At the DFT (r2SCAN) level, Ta3NbC4 (Cmmm) shows a volume of 11.1 Å^3/atom.

According to DFT (LDA), CsKH2 (P4/mmm, tetragonal) has a volume of 25.0 Å^3/atom.

In the lab, NaRhO2 (R-3m) shows a volume of 10.75 Å³/atom (diffraction). At the MACE-MPA-0 (machine-learned potential) level, O3-NaRhO2 (R-3m, rhombohedral) shows a volume of 11.3 Å^3/atom.

Experiment gives unstrained In (I4/mmm) a volume of 26.02 Å³/atom (diffraction). According to AM05, In (I4/mmm) (+1% biaxial strain in the (001) plane) has a volume of 26.2 Å^3/atom.

Experiment gives NiAl (Pm-3m) at ambient pressure a volume of 11.96 Å³/atom (diffraction). At the DFT (PBE) level, B2 NiAl (Pm-3m) (at 7.5 GPa) shows a volume of 11.6 Å^3/atom.

When Na2Se (Fm-3m) at ambient pressure is measured, the volume is 26.31 Å³/atom (diffraction). At the MACE-MPA-0 (machine-learned potential) level, antifluorite Na2Se (Fm-3m) (at 0.5 GPa) shows a volume of 26.3 Å^3/atom.

As measured, unstrained AlAs (F-43m) has a volume of 22.67 Å³/atom (diffraction). At the PET-OMat-S (machine-learned potential) level, aluminium arsenide (AlAs) (+0.5% uniaxial strain parallel to [111]) shows a volume of 23.6 Å^3/atom.

As measured, CaZn2As2 (P-3m1) has a volume of 21.03 Å³/atom (diffraction). According to DFT (LDA), CaZn2As2 (P-3m1, trigonal) has a volume of 19.7 Å^3/atom.